DFT results

Compound, Symmetry, System, measured, Method, Remark, Result
cubic BAs, F-43m, +1.8% shear strain between [110] and [001], "unstrained BAs (zincblende, F-43m): thermal conductivity 1300 W/(m K) (single crystal, 298 K)", PET-OMat-S+D3(BJ) (machine-learned potential), -, mean lattice thermal conductivity at 300 K 1092 W/(m K); mean lattice thermal conductivity at 300 K with a single isotope of each element 1233 W/(m K)
anatase TiO2, I41/amd, -2% biaxial strain in the (100) plane, "TiO2 (I41/amd): thermal conductivity 13.9 W/(m K) (film, 345 nm, in the basal plane, 295 K, beam-offset time-domain thermoreflectance), thermal conductivity 4.3 W/(m K) (film, 345 nm, along c, 295 K, time-domain thermoreflectance); TiO2 (anatase, I41/amd): thermal conductivity 5.7 W/(m K) (300 nm polycrystalline sputtered film, through-thickness, electrical conductivity below 3 S/m, pulsed light heating thermoreflectance)", PET-MAD-S 1.6 (machine-learned potential), -, mean lattice thermal conductivity at 300 K 8.660 W/(m K); lattice thermal conductivity across the c axis at 300 K 10.50 W/(m K); lattice thermal conductivity along the c axis at 300 K 4.975 W/(m K); mean lattice thermal conductivity at 300 K with a single isotope of each element 8.684 W/(m K)
Mg5ZnO6, Amm2, -, -, r2SCAN, -, mean lattice thermal conductivity at 300 K 29.04 W/(m K); mean lattice thermal conductivity at 300 K with a single isotope of each element 30.10 W/(m K)
ordered In₀.₅Al₀.₅As₀.₇₅P₀.₂₅, "Pmm2, orthorhombic", -, -, PET-OMat-S (machine-learned potential), -, mean lattice thermal conductivity at 300 K 17.61 W/(m K); mean lattice thermal conductivity at 300 K with a single isotope of each element 17.64 W/(m K)
BaMgO₂, "P3₁21, trigonal", -, -, PET-OMat-S (machine-learned potential), -, mean lattice thermal conductivity at 300 K 2.824 W/(m K); lattice thermal conductivity across the c axis at 300 K 2.695 W/(m K); lattice thermal conductivity along the c axis at 300 K 3.083 W/(m K); mean lattice thermal conductivity at 300 K with a single isotope of each element 2.837 W/(m K)
LiMgO₄V, "Cmcm, orthorhombic", -, -, PET-OMAD-S (machine-learned potential), -, mean lattice thermal conductivity at 300 K 7.596 W/(m K); mean lattice thermal conductivity at 300 K with a single isotope of each element 7.641 W/(m K)
NaCl-type magnesium selenide, -, -, -, PBEsol, -, mean lattice thermal conductivity at 300 K 11.99 W/(m K); mean lattice thermal conductivity at 300 K with a single isotope of each element 12.35 W/(m K)
zinc-blende gallium(III) nitride, -, -, GaN (P63mc): thermal conductivity 2 W/(cm K) (300 K), r2SCAN, -, mean lattice thermal conductivity at 300 K 210.3 W/(m K); mean lattice thermal conductivity at 300 K with a single isotope of each element 299.2 W/(m K)
Mg2SeTe, I-42d, -, -, PET-OMat-S+D3(BJ) (machine-learned potential), -, mean lattice thermal conductivity at 300 K 6.640 W/(m K); lattice thermal conductivity across the c axis at 300 K 6.680 W/(m K); lattice thermal conductivity along the c axis at 300 K 6.559 W/(m K); mean lattice thermal conductivity at 300 K with a single isotope of each element 6.833 W/(m K)
MgSe₂Sn, "P3̄m1, trigonal", -, -, PET-OMAD-S (machine-learned potential), -, mean lattice thermal conductivity at 300 K 1.556 W/(m K); lattice thermal conductivity across the c axis at 300 K 1.490 W/(m K); lattice thermal conductivity along the c axis at 300 K 1.690 W/(m K); mean lattice thermal conductivity at 300 K with a single isotope of each element 1.568 W/(m K)
wurtzite mercuric selenide, -, -, "HgSe (F-43m): thermal conductivity 0.01 W/(cm K) (300 K, lattice part), thermal conductivity 1 W/(m K) (300 K)", PBEsol, doubtful, mean lattice thermal conductivity at 300 K 1.073 W/(m K); lattice thermal conductivity across the c axis at 300 K 0.993 W/(m K); lattice thermal conductivity along the c axis at 300 K 1.231 W/(m K); mean lattice thermal conductivity at 300 K with a single isotope of each element 1.075 W/(m K)
ordered ZnS₀.₂₅Se₀.₇₅, "P4̄3m, cubic", at a pressure of 6 GPa, -, r2SCAN, -, mean lattice thermal conductivity at 300 K 17.24 W/(m K); mean lattice thermal conductivity at 300 K with a single isotope of each element 18.13 W/(m K)
scheelite-type lutetium orthovanadate, "I4₁/a, tetragonal", -, "LuVO4 (zircon type, I41/amd): thermal conductivity 9.77 W/(m K) (along c)", PET-OMAD-S (machine-learned potential), -, mean lattice thermal conductivity at 300 K 1.772 W/(m K); lattice thermal conductivity across the c axis at 300 K 1.929 W/(m K); lattice thermal conductivity along the c axis at 300 K 1.459 W/(m K); mean lattice thermal conductivity at 300 K with a single isotope of each element 1.773 W/(m K)
Al₂GaN₃, "Immm, orthorhombic", [010] axis strained uniaxially by -2.4%, -, PET-MAD-S 1.6 (machine-learned potential), -, mean lattice thermal conductivity at 300 K 21.43 W/(m K); mean lattice thermal conductivity at 300 K with a single isotope of each element 21.62 W/(m K)
wurtzite-derived Mg2SbN3, Cmc21, -1.6% uniaxial strain along [001], -, PET-OMat-S (machine-learned potential), -, mean lattice thermal conductivity at 300 K 33.05 W/(m K); mean lattice thermal conductivity at 300 K with a single isotope of each element 34.23 W/(m K)
SeTe₂, "R3m, rhombohedral", -, -, r²SCAN+D3(BJ), doubtful: two programs disagree under rev-vdW-DF2, mean lattice thermal conductivity at 300 K 2.121 W/(m K); lattice thermal conductivity across the c axis at 300 K 2.745 W/(m K); lattice thermal conductivity along the c axis at 300 K 0.872 W/(m K); mean lattice thermal conductivity at 300 K with a single isotope of each element 2.131 W/(m K)